[PBE] Cs2NiSb2 (Cmcm): V/N = 38.7 Å^3/atom
[PET-MAD-S 1.6 (machine-learned potential)] NbTa2N3 (P-6): V/N = 11.5 Å^3/atom
[PBE] Zr2HfGeO8 (P-4m2), 16 GPa: V/N = 10.4 Å^3/atom
[CHGNet 0.3.0 (machine-learned potential)] YTi4Cu3O12 (Im-3), -0.8% uniaxial strain along [111]: V/N = 10.4 Å^3/atom
[rev-vdW-DF2] SnAuLi2 (F-43m), (111)-plane biaxial strain: -1.2%: V/N = 17.3 Å^3/atom; vs observed: unstrained SnAuLi2 (F-43m): volume = 16.68 Å³/atom (diffraction)
[r2SCAN+D4] ordered Ga0.75Al0.25P0.5As0.5 (Cm), +1.5% strain applied along the [001] axis: V/N = 21.5 Å^3/atom
[PBE+D4] AlIn2AsSb2 (P3m1): V/N = 31.0 Å^3/atom
[CHGNet 0.3.0 (machine-learned potential)] YTaO4 (P21), -1% biaxial strain in the (010) plane: V/N = 12.2 Å^3/atom; vs observed: unstrained YTaO4 (P2/c): volume = 12.22 Å³/atom (diffraction)
[PBEsol] PdPtMn2 (Pmmm), +1.2% strain applied along the [100] axis: V/N = 14.0 Å^3/atom
[r2SCAN] NiRu (R-3m): V/N = 12.2 Å^3/atom
[LDA] Co3PtSiGe3 (Pm): V/N = 13.1 Å^3/atom
[PBE+U] Zn3Ni3MgO8 (R-3m): V/N = 10.0 Å^3/atom
[SevenNet-0 (machine-learned potential)] SrMgOS (R3m), at 4 GPa: V/N = 17.2 Å^3/atom
[PBE] ordered TiSi0.75Ge0.25 (P2/m), 10 GPa: V/N = 14.1 Å^3/atom
[PET-OMAD-S (machine-learned potential)] CdZn2Mg3S3Se3 (P31m): V/N = 23.4 Å^3/atom
[PET-MAD-S 1.6 (machine-learned potential)] NbP (I4_1md), +3% strain applied along the [001] axis: V/N = 16.2 Å^3/atom
[r2SCAN] Sr2HfTiO6 (Pmm2), +1.5% biaxial strain in the (010) plane: V/N = 13.3 Å^3/atom
[MACE-MPA-0+D3(BJ) (machine-learned potential)] ordered Cd0.5Zn0.5S0.125Te0.875 (Cm), (100)-plane biaxial strain: +1%: V/N = 30.6 Å^3/atom
[PBE] IrO2 (P42/mnm): V/N = 10.9 Å^3/atom; vs observed: volume = 10.68 Å³/atom (diffraction)
[PBE] Dy6Ni2Ga (Immm): V/N = 24.4 Å^3/atom
[r2SCAN] Ga3PSb2 (Imm2): V/N = 25.7 Å^3/atom
[PBEsol] GaAlN2 (P3m1): V/N = 10.9 Å^3/atom
[LDA] ordered Hf0.5Zr0.25Ti0.25O2 (Cm): V/N = 10.1 Å^3/atom
[r2SCAN] B2 TiRu (Pm-3m): V/N = 14.5 Å^3/atom; vs observed: volume = 14.47 Å³/atom (diffraction)